Calculated properties

formula, space group, case, expt., method, remark, result
TiSn3O8, Cmmm, "neutral H interstitial, 24-atom cell, from the pure elements", -, DFT-PBE, -, formation energy E_f 0.0 eV
monoclinic SnTaS2Se2, "Pm, No. 6", "substitutional As impurity at the S site (next to 2 Sn and 1 Ta), 1 of 8 replaced", -, r2SCAN+D3(BJ), doubtful: it includes the strain energy of another functional's geometry, ΔE_sub 1.5 eV
RbInTe2, I4/mcm, "(101) surface, 11.3 Å film", -, PET-OMAD-S (machine-learned potential), -, E_surf 0.3 J/m²
Ga2Al2TeSeS2, -, 2D slab, -, HSE06@PBE, -, computed band-gap energy 2.1 eV
tetragonal FeAgAs, "P4/nmm, No. 129", "(001) surface plane, 18.0 Å thick film", -, DFT (r2SCAN), doubtful: it includes the strain energy of another functional's geometry, E_surf 0.8 J/m²
trigonal TiHf2S6, "P-3m1, No. 164", "substitutional In impurity at the Hf site, doped with 25% indium", -, r2SCAN+D3(BJ), -, "a-axis lattice constant 3.555 Å; unit-cell edge length c 17.44 Å; ⟨d_NN⟩ (dopant site, 6-fold coordination) 2.585 Å; volume change per atom 0.177 %"
ordered InSe0.5S0.5, -, 2D slab, -, DFT-PBE, -, a-axis lattice constant 4.003 Å; out-of-plane distance between the outermost atoms 5.273 Å
tetragonal ordered Sn0.5Si0.5O2, "I4_1/amd, No. 141", "neutral Sn vacancy, 36-atom host supercell", -, DFT (LDA), -, net spin magnetisation per cell 0.000 μ_B; maximum local spin moment 0.000 μ_B
Sb2Se3, Pnma, "sheet, 2 layers", Sb2Se3 (Pnma): electron affinity 4.15 eV, HSE06@PBE, -, E_vac − E_CBM 4.0 eV
FeAsCl, Pmn21, -, -, DFT-PBEsol, -, a-axis lattice constant 3.397 Å; unit-cell parameter b 5.721 Å; unit-cell edge length c 4.855 Å; mass per unit volume 5.851 g/cc; mean nearest-neighbor separation 2.252 Å; shortest interatomic distance 2.242 Å
trigonal VZr2N3, "P-3m1, No. 164", "(10-10) surface plane, 5.4 Å thick film", -, DFT-PBEsol, doubtful, E_vac − E_CBM 3.2 eV
trigonal B2AlN3, "P3m1, No. 156", "substitutional Si impurity at the B site (site 2 of 4), doped with 25% silicon", -, DFT-PBEsol, -, "a-axis lattice constant 2.787 Å; unit-cell edge length c 14.21 Å; ⟨d_NN⟩ (dopant site, 4-fold coordination) 1.829 Å; volume change per atom 7.953 %"
monoclinic SnAlGa2Li2, "Cm, No. 8", -, -, DFT-PBE, doubtful: it includes the strain energy of another functional's geometry, ΔE_f -0.2 eV per atom
orthorhombic ferric oxychloride, "Pmmn, No. 59", "2D slab, 3 monolayers", -, rVV10, not the ground state, mean nearest-neighbor separation 2.062 Å; out-of-plane distance between the outermost atoms 20.83 Å; mean layer spacing 7.799 Å
orthorhombic CoMnB2, "Pmn2_1, No. 31", "(100) surface plane, 9.1 Å thick film", -, DFT-PBE, -, net magnetic moment μ 0.5 μ_B/atom
rhombohedral InGaO3, "R-3, No. 148", -, "InGaO3 (β-Ga2O3 type, C2/m): band gap 3.3 eV (approximate)", DFT-PBEsol, -, computed minimum direct energy gap 1.876 eV
tetragonal NbSiAs, "P4/nmm, No. 129", "substitutional Zr impurity at the Nb site, 1 of 8 replaced", -, DFT (r2SCAN), -, ΔE_sub -0.5 eV
alpha-germanium monotelluride, -, "(11-20) surface plane, 12.5 Å thick film", "bulk GeTe (R3m): optical gap 0.8 eV (crystalline, approximate absorption edge, probably Burstein-shifted above the true gap)", HSE06@PBE, -, computed band-gap energy 0.9 eV
orthorhombic titania, "Pnma, No. 62", -, TiO2 (tetragonal): density 4.23 g/cm³ (298 K), DFT (LDA), -, a-axis lattice constant 5.859 Å; unit-cell parameter b 3.680 Å; unit-cell edge length c 8.974 Å; mass per unit volume 2.742 g/cc; mean nearest-neighbor separation 1.810 Å; shortest interatomic distance 1.758 Å
perovskite potassium magnesium trifluoride, -, "neutral K vacancy, relative to the pure elements, supercell of 35 atoms", -, PBE+D3(BJ), doubtful: it includes the strain energy of another functional's geometry, formation energy E_f 7.0 eV
zinc-blende gallium(III) phosphide, "F-43m, No. 216", "(110) surface plane, 5.8 Å thick film", ionisation energy 5.95 eV ((110) face), PBE+SOC, -, valence band maximum below the vacuum level 5.4 eV
YAlSc8N10, Cmmm, -, -, PET-OMat-S (machine-learned potential), -, polycrystalline transverse sound velocity 5.744 km/s; Debye temperature from elastic constants 832.7 K
α-gallia, -, "(0001) surface plane, 6.7 Å thick film", Ga2O3 (C2/m): electron affinity 4 eV, HSE06@PBE, -, E_vac − E_CBM 3.6 eV
hexagonal silicon carbide, "P-6m2, No. 187", -, SiC (R3m): volume 10.36 Å³/atom (diffraction), non-SCC DFTB (tight binding), -, atomic volume 11 A^3/atom
β-H2NiO2, -, -, "ordered moment 2 μB (beta, brucite type, powder, for Ni, neutron diffraction)", hybrid DFT (HSE06), -, maximum local spin moment 1.732 μ_B
rhombohedral TiTaB2, "R-3m, No. 166", -, -, SevenNet-l3i5 (machine-learned potential), -, ΔE_f -0.6 eV per atom
tetragonal BiLa2O2, "I4/mmm, No. 139", -, -, SevenNet-0 (machine-learned potential), -, atomic volume 24 A^3/atom
monoclinic NbScP2Br2, "Pm, No. 6", "2D slab, 1 ML", -, HSE03, -, computed band-gap energy 1.6 eV
Ba5Al5Pb, P-6m2, -, "a = 6.069, c = 11.12 Å (diffraction)", DFT (r2SCAN), -, a-axis lattice constant 6.107 Å; unit-cell edge length c 11.18 Å
orthorhombic Ni3FeB4, "Amm2, No. 38", -, -, DFT-PBEsol, -, density of electronic states g(E) within roughly 0.2 eV on either side of the Fermi level 0.414 states/eV per atom; DOS spin polarization near E_F -13.67 %; maximum local spin moment 0.737 μ_B
rhombohedral Ti4C3N, "R-3m, No. 166", "(11-20) surface plane, 6.0 Å thick film", -, DFT-PBEsol, -, E_surf 3.7 J/m²
rhombohedral lithium bismuthate, "R-3c, No. 167", "(11-20) surface plane, 5.5 Å thick film", -, DFT-PBE, -, mean nearest-neighbor separation 1.999 Å; slab thickness between the outermost nuclei 4.738 Å; shortest interatomic distance 1.933 Å